First-principles data

1. Pb2Cd2SSe3 (Cm), at 3 GPa: HSE06 volume 24.2 Å³/atom
2. Lu2S3 (R-3m), -1% biaxial strain in the (0001) plane: MACE-MPA-0+D3(BJ) (machine-learned potential) volume 23.9 Å³/atom
3. Sc₂GeO₅ (C2/c), -2% [010] uniaxial strain: PET-OMat-S (machine-learned potential) volume 13.0 Å³/atom [expt.: unstrained Sc2GeO5 (C2/c): volume = 12.69 Å³/atom (diffraction)]
4. C9H9ClN2O2 (P-1), +1.6% biaxial strain in the (001) plane: rVV10 volume 9.8 Å³/atom [expt.: unstrained C9H9ClN2O2 (P-1): volume = 10.20 Å³/atom (298 K, diffraction)]
5. ZnAg₂GeSe₃Te (Ama2): PET-OMAD-S (machine-learned potential) volume 25.7 Å³/atom
6. sulphur dioxide (Aea2), +1.6% [100] uniaxial strain: rev-vdW-DF2 (remark: doubtful: two programs disagree under rev-vdW-DF2) volume 17.4 Å³/atom [expt.: unstrained SO2 (Aea2): volume = 18.45 Å³/atom (143 K, diffraction)]
7. PtFe₂Cr (I4̄m2): r2SCAN (remark: doubtful) volume 13.2 Å³/atom
8. Au2Al2S3Te (C2): HSE06 (remark: doubtful: two programs disagree under PBEsol) volume 23.5 Å³/atom
9. Ni₆PdCo₂Fe₃ (Pmm2): MACE-MPA-0 (machine-learned potential) volume 11.7 Å³/atom
10. FeCo8 (I4/mmm), -0.8% uniaxial strain along [100]: MEAM (force field) volume 11.1 Å³/atom
11. InPd₂Hf (P4/mmm), (001) in-plane biaxial strain of +0.8%: MACE-MPA-0 (machine-learned potential) volume 18.6 Å³/atom
12. Na₂K₂PoS (P4/nmm): PET-MAD-S 1.6+D3(BJ) (machine-learned potential) volume 30.0 Å³/atom
13. OsS₂Cl₁₂ (C2/m): rVV10 volume 25.8 Å³/atom
14. Ni₂PtCoFe₂ (P4mm): PET-OMat-S (machine-learned potential) volume 12.1 Å³/atom
15. CuCaO₂ (Cmmm), (010) in-plane biaxial strain of +3%: r2SCAN+D3(BJ) volume 12.1 Å³/atom
16. Pd₂Co₂Hf₃Si₅ (Pmm2): r2SCAN volume 16.3 Å³/atom
17. Co6Zn3Al2Ga (Cmmm): r2SCAN volume 11.3 Å³/atom
18. MgCd3Te4 (Fmm2): r2SCAN volume 34.9 Å³/atom
19. O (C2/m), at 6 GPa: PET-OMat-S+D3(BJ) (machine-learned potential) volume 10.1 Å³/atom
20. PbCuLa (P6₃mc): r2SCAN volume 25.4 Å³/atom
21. InZr₄Sc (Cmmm): vdW-DF3-opt2 volume 22.3 Å³/atom
22. NbTiN₂ (P4/mmm), (001) in-plane biaxial strain of -1.6%: vdW-DF-cx volume 9.9 Å³/atom
23. SrSnS2 (R-3m): AM05 volume 25.9 Å³/atom
24. Pb2SiC (R3m), at 1 GPa: r2SCAN+rVV10 volume 21.1 Å³/atom